compound & space group & system & method & remark & result & experiment \\
\hline
K$_3$ScF$_6$ & I4/m & - & HSE06 hybrid DFT & - & computed minimum direct band gap 8.691 eV & - \\
Ni$_4$P$_2$O$_9$ & Pnma & - & PBEsol+SOC & - & magnetization M 0.51 μB/atom & - \\
PbSiCSn & Pmm2 & - & HSE06 hybrid DFT & - & density of states within about 0.2 eV of the Fermi energy 0.221 states/eV per atom & - \\
PtAgF$_4$ & C2/m & - & PBEsol+SOC & - & computed energy gap 0.00 eV & - \\
Ge$_2$Bi$_2$Se$_5$ & - & 2D form, biaxial strain ε$_∥$ = +1% & TPSS & - & electron affinity (EA) 5.03 eV & - \\
Zr4C2NO & Imma & - & r2SCAN meta-GGA & - & cell volume per atom 12.6 Å³/atom & - \\
ScNbO4 & P-4m2 & - & DFT (PBEsol) & - & E$_{form}$ -3.07 eV atom⁻¹ & - \\
Ba$_3$Sr$_2$CaPd$_3$Ag$_3$ & C2 & - & rev-vdW-DF2 & - & density of states within about 0.4 eV of the Fermi energy 0.507 states/eV per atom & - \\
Ca$_3$Ga$_3$Sn$_2$VO$_{14}$ & P321 & using the Ca$_3$Al$_3$Sn$_2$VO$_{14}$ cell parameters & DFT (PBEsol) & - & computed minimum direct band gap 1.697 eV & - \\
YAuZn$_2$Ge & I4mm & - & WC & - & E$_{form}$ -0.57 eV atom⁻¹ & - \\
CrPSe$_3$ & C2/m & - & rev-vdW-DF2 & - & cell volume per atom 21.8 Å³/atom & - \\
AgSbTe$_2$ & Cmmm & - & DFT-LDA & doubtful: it includes the strain energy of another functional's geometry & E$_{form}$ 0.01 eV atom⁻¹ & AgSbTe2 (Fm-3m): formation enthalpy -44.5 kJ/mol, or -0.115 eV/atom (298 K, EMF) \\
K2GeCl6 & I4/m & - & r2SCAN meta-GGA & - & conduction-band effective mass 0.55 mₑ & - \\
Pd5AuBi4 & Immm & - & rev-vdW-DF2 & - & density of states within about 0.2 eV of the Fermi energy 0.468 states/eV per atom & - \\
TiPt2SSe5 & P3m1 & +3% biaxial strain in the (0001) plane & GFN1-xTB (tight binding) & doubtful: it relaxed to a cell whose proportions differ from the given one's by over 8% & cell volume per atom 18.8 Å³/atom & - \\
In4GeP2Te & I-42m & - & BLYP & - & computed energy gap 0.00 eV & - \\
GaAl$_2$Sb$_3$ & P3m1 & - & HSE06@PBE & - & computed energy gap 1.13 eV & - \\
Ba$_2$Pt$_3$CuSn$_4$ & P-4m2 & pressure: 1.5 GPa & DFT (PBEsol) & - & cell volume per atom 23.1 Å³/atom & - \\
Ba$_3$CaRh$_2$O$_8$ & P-3m1 & - & HSE06 hybrid DFT & doubtful: it includes the strain energy of another functional's geometry & E$_{form}$ -1.83 eV atom⁻¹ & - \\
Ag$_2$CO$_3$ & P2$_1$/m & uniaxial [100] strain of +0.75% & r2SCAN meta-GGA & doubtful & orientationally averaged effective hole mass (harmonic average) 1.142 mₑ & - \\
PbO2 & Fm-3m & at 4.5 GPa & vdW-DF2 & - & cell volume per atom 13.7 Å³/atom & PbO2 (P42/mnm) at ambient pressure: volume 13.88 Å³/atom (diffraction) \\
SnSe2 & R-3m & +3% uniaxial strain along [11-20] & HSE03 & - & computed minimum direct band gap 1.075 eV & unstrained SnSe2 (CdI2 type, P-3m1): smallest direct gap 1.97 eV (single crystal, 77 K, allowed direct transitions, optical absorption edge) \\
Pd$_2$AuCuSn$_4$ & P-3m1 & - & HSE06 hybrid DFT & - & E$_{form}$ -0.37 eV atom⁻¹ & - \\
B-Ta$_2$O$_5$ & - & uniaxial [100] strain of -4.5%, laterally clamped & DFT (PBEsol) & - & strain energy 24.96 meV per atom; σ (uniaxial, tension positive) -14.60 GPa & - \\